Cu2HgSnTeS3 (Cm) was studied in HSE06, where its theoretical band gap equals 0.5 eV.
Within HSE06, HfNb₇Si₈O₃₂ (I-42m, tetragonal) is found to have a theoretical band gap of 2.3 eV.
ordered Mn₅Ge₁.₅Si₁.₅ (Amm2, orthorhombic) was studied in r2SCAN, where its theoretical band gap equals 0.0 eV.
Within HSEsol, Pb3SnTe4 (Pm-3m) (remark: without spin-orbit coupling) is found to have a theoretical band gap of 0.2 eV.
NaInSe2 (I-42d) was studied in HSE06, where its theoretical band gap equals 2.3 eV.
When GeP (C2/m) is measured, the band gap is 0.9 eV. monoclinic GeP was studied in HSE06, where its theoretical band gap equals 1.1 eV.
Within HSEsol, Ag₁₆In₈Al₈TeSe₃₁ (P1, triclinic) is found to have a theoretical band gap of 1.5 eV.
Cu₄ZrTe₄ (I-42m, tetragonal) was studied in HSE06, where its theoretical band gap equals 2.0 eV.